DFT results

compound & space group & case & functional & remark & ionization potential (IP) [eV] & measured \\
\hline
Mo2SSe3 & Pmc21 & sheet, 2 layers & r²SCAN & doubtful & 5.71 & - \\
WMo$_2$Se$_3$Te$_3$ & - & neutral Se-on-Te antisite defect (Se$_{\mathrm{Te}}$) (next to 2 Mo and 1 W) in a sheet, periodic cell with 27 atoms & vdW-DF-C09 & doubtful & 5.10 & - \\
(11$\bar{2}$0)-oriented ordered Ba$_{0.5}$Sr$_{0.5}$Cl$_2$ surface & R$\bar{3}$m, #166 & film thickness 10.0 Å & HSE & - & 7.14 & - \\
(11$\bar{2}$0)-oriented SrPb$_2$Te$_3$ surface & P$\bar{3}$m1, #164 & film thickness 6.9 Å & HLE16 & - & 5.04 & - \\
(001)-oriented γ-CsPbI$_3$ surface & - & film thickness 8.8 Å & HSE12 & - & 6.38 & CsPbI3 (orthorhombic perovskite, Pnma): ionisation energy = 6.25 eV (film, UPS with fitted band onset) \\
ZrSnS4 & Cm & sheet, 1 layer & r2SCAN+SOC & - & 6.88 & - \\
(11$\bar{2}$0)-oriented KMnSbI$_6$ surface & P312, #149 & film thickness 11.3 Å & GGA-PBEsol & - & 5.53 & - \\
Sb$_2$Te$_3$ & P$\bar{3}$m1, #164 & freestanding sheet, 3 monolayers & optB88-vdW & - & 5.06 & - \\
ZrTeS4 & - & Se substituting for S (next to 2 Te and 1 Zr) in a sheet, 1 in 48 & HSE & doubtful: the cells may differ in a second way, such as a distortion that only some of them made, so their differences needn't come from the stated change & 6.50 & - \\
(001)-oriented Ca$_2$SiO$_4$ surface & C2/c, #15 & film thickness 11.9 Å & r2SCAN+rVV10 & - & 6.80 & - \\
Co$_2$TeO$_3$Cl$_2$ & - & freestanding sheet & r²SCAN & - & 6.66 & - \\
(110)-oriented zincblende BeO surface & - & film thickness 5.4 Å & HISS & - & 9.13 & - \\